DFT results

Q: What does DFT-HSE06 give for AlZn₂PdGd in Imm2?
A: The volume is 18.8 Å^3/atom.

Q: What does DFT (LDA) give for NbO in Pm3̄m?
A: The volume is 12.0 Å^3/atom.
In the lab, it shows a volume of 12.44 Å³/atom (diffraction).

Task: estimate the r²SCAN+D4 result for AlCuS₂ in P4₂/m.
Answer: volume 22.6 Å^3/atom
As measured, AlCuS2 (I-42d) has a volume of 18.57 Å³/atom (diffraction).

Q: What does vdW-DF3-opt2 give for Sn2Si2CGe3 in Pmm2?
A: The volume is 21.6 Å^3/atom.

Q: What does HSE06+D3 give for VMgCaI₆ in P312 (+2% biaxial strain in the (0001) plane)?
A: The volume is 38.0 Å^3/atom.

Q: What does PET-MAD-S 1.6 (machine-learned potential) give for CdCN₂ in R3̄m (-0.5% biaxial strain in the (0001) plane)?
A: The volume is 13.1 Å^3/atom.
Experimentally, unstrained CdCN2 (R-3m) has a volume of 13.10 Å³/atom (diffraction).

Q: What does r²SCAN+D4 give for Al₂Se₅ in I4/m?
A: The volume is 24.5 Å^3/atom.

Task: estimate the SevenNet-l3i5 (machine-learned potential) result for Sc₂Si in P6₃/mmc.
Answer: volume 19.0 Å^3/atom